When Ga2AlP3 (P3m1) is calculated with DFT-PBE, the atomic volume is 21.2 Å^3/atom.
We ran PET-MAD-S 1.6 (machine-learned potential) on InGaAs2 (P3m1) and found that its atomic volume is 25.7 Å^3/atom.
When strontium disulfide (SrS2) (I4/mcm) is calculated with SevenNet-0 (machine-learned potential), the atomic volume is 24.4 Å^3/atom.
When InAl4P5 (R3m) is calculated with SCAN, the atomic volume is 21.4 Å^3/atom.
When Sb2Te3 (R-3m) is measured, the volume is 31.97 Å³/atom (302 K, diffraction). We ran r2SCAN+rVV10 on antimony telluride (Sb2Te3) (R-3m) and found that its atomic volume is 33.0 Å^3/atom.
Experiment gives unstrained SnO2 (P42/mnm) a volume of 11.91 Å³/atom (diffraction). When rutile tin dioxide (under uniaxial strain of -1.5% in the [001] direction) is calculated with SevenNet-0 (machine-learned potential), the atomic volume is 12.6 Å^3/atom.
We ran MACE-MPA-0+D3(BJ) (machine-learned potential) on NaLiO (P6_3/mmc) and found that its atomic volume is 10.2 Å^3/atom.
When SrCaZr2O6 (Fm-3m) is calculated with DFT-PBEsol, the atomic volume is 13.9 Å^3/atom.
When Sr2HfSnO6 (P4/mmm) (external pressure of 7.5 GPa) is calculated with MACE-MPA-0+D3(BJ) (machine-learned potential), the atomic volume is 13.2 Å^3/atom.
We ran DFT-PBE on CsSnClBr2 (P4/mmm) and found that its atomic volume is 39.2 Å^3/atom.
When Fe2Co3Ni3 (P4mm) (under uniaxial strain of +1% in the [001] direction) is calculated with DFT-PBEsol, the atomic volume is 10.6 Å^3/atom.
When GeSi2 (Cm) (under uniaxial strain of -1% in the [100] direction) is calculated with DFT-PBEsol, the atomic volume is 20.9 Å^3/atom.
We ran DFT-PBEsol on rubidium graphite (RbC8) (P6/mmm) ((0001) biaxial strain, ε = +1.5%) and found that its atomic volume is 13.5 Å^3/atom.
Experimentally, Ag (P63/mmc) has a volume of 17.81 Å³/atom (diffraction). When hcp silver is calculated with PET-MAD-S 1.6 (machine-learned potential), the atomic volume is 17.5 Å^3/atom.
We ran SevenNet-l3i5 (machine-learned potential) on W2MoGe3Si3 (Cm) ((001) biaxial strain, ε = -0.75%) and found that its atomic volume is 14.4 Å^3/atom.
When Ta4O5S5 (P-1) is calculated with SevenNet-0 (machine-learned potential), the atomic volume is 23.5 Å^3/atom.
Experiment gives unstrained Ti2N (I41/amd) a volume of 12.58 Å³/atom (diffraction). When delta′-dititanium nitride ((001) biaxial strain, ε = -0.8%) is calculated with DFT-PBE, the atomic volume is 12.6 Å^3/atom.
Experimentally, GaN (P63mc) has a volume of 11.52 Å³/atom (diffraction). We ran WC on gallium nitride (GaN) (R-3m) and found that its atomic volume is 12.1 Å^3/atom.
We ran DFT-PBEsol on Ba2TiNbO6 (P4/mmm) and found that its atomic volume is 13.2 Å^3/atom.
When Co2PtPdSi4 (Pm) is calculated with DFT-PBEsol, the atomic volume is 13.0 Å^3/atom.
We ran DFT-PBE on CdSnSb2 (R3m) ((0001) biaxial strain, ε = -4.5%) and found that its atomic volume is 34.9 Å^3/atom.
As measured, unstrained GaI3O9 (P63) has a volume of 14.56 Å³/atom (290 K, diffraction). When GaI3O9 (P63) (+1.2% biaxial strain in the (0001) plane) is calculated with CHGNet 0.3.0 (machine-learned potential), the atomic volume is 15.1 Å^3/atom.
When K2InBiI6 (Fm-3m) (at 1.5 GPa) is calculated with AM05, the atomic volume is 45.1 Å^3/atom.
We ran MACE-MPA-0 (machine-learned potential) on Ga2NAs (Cm) ((001) biaxial strain, ε = -1%) and found that its atomic volume is 17.1 Å^3/atom.
When Ga2AlPAs2 (P3m1) ((11-20) biaxial strain, ε = +1.5%) is calculated with MACE-MPA-0 (machine-learned potential), the atomic volume is 23.0 Å^3/atom.
We ran DFT-PBE on Ba2TiSnO6 (P4/mmm) ((001) biaxial strain, ε = -1%) and found that its atomic volume is 13.7 Å^3/atom.
We ran DFT-PBEsol on sodium hexafluorogallate (Na3GaF6) (Fm-3m) and found that its atomic volume is 13.3 Å^3/atom.
When Ba3Zr2TiO9 (P4/mmm) (under uniaxial strain of +1% in the [110] direction) is calculated with rigid-ion Morse (force field), the atomic volume is 14.2 Å^3/atom.
We ran PET-MAD-S 1.6 (machine-learned potential) on GeSi5 (I-4m2) and found that its atomic volume is 20.6 Å^3/atom.
When MnCoNi2 (Pmmm) ((010) biaxial strain, ε = +1%) is calculated with DFT-PBEsol, the atomic volume is 10.8 Å^3/atom.
When Mn3S2Se (I-4m2) (-1.2% biaxial strain in the (001) plane) is calculated with DFT-PBE (remark: not the ground state), the atomic volume is 23.4 Å^3/atom.
We ran DFT-PBEsol on CoCu2Al3 (Fmm2) (external pressure of 2.5 GPa) and found that its atomic volume is 13.0 Å^3/atom.